Simulation summary

| crystal | symmetry | case | expt. | functional | calculated smallest direct gap [eV] |
|---|---|---|---|---|---|
| tetragonal ordered LiCl0.5Br0.5 | #123 | (110) slab, t_film = 10.7 Å | - | PBE+D3(BJ) | 5.551 |
| orthorhombic AlIn2As2Sb | #44 | (100) slab, t_film = 4.4 Å | - | RPBE | 1.351 |
| MgHgZnTe3 | Imm2 | (100) surface, 4.5 Å film | - | DFT-PBE | 1.890 |
| rhombohedral KO3Br | #160 | (11-20) slab, t_film = 14.8 Å | - | DFT-HSE06 | 5.471 |
| GaAlN2 | R3m | (11-20) surface, 7.8 Å film | - | HSE06@PBE | 3.205 |
| 2H-molybdenum ditelluride | #194 | 2D sheet, layer count 2 | bulk MoTe2 (P63/mmc): smallest direct gap = 1.06 eV (spectroscopic ellipsometry) | HSE06@PBE | 1.577 |
| orthorhombic Ga3NAs2 | #44 | (100) slab, t_film = 3.7 Å | - | DFT-PBEsol | 2.082 |
| trigonal AlBiS3 | #156 | 2D sheet, 1-layer | - | PBE+D3(BJ) | 1.879 |
| monoclinic ordered Hf0.5Zr0.5S1.5Se0.5 | #8 | 2D sheet, layer count 2 | - | HSE06@PBE | 1.666 |
| monoclinic In6Se5S | #8 | 2D sheet, layer count 2 | - | PBE+D3(BJ) | 1.195 |
| tetragonal sodium lanthanum oxide | #141 | - | - | PW91 | 3.140 |
| trigonal Ge3SSeTe | #156 | - | - | HSE03 | 0.709 |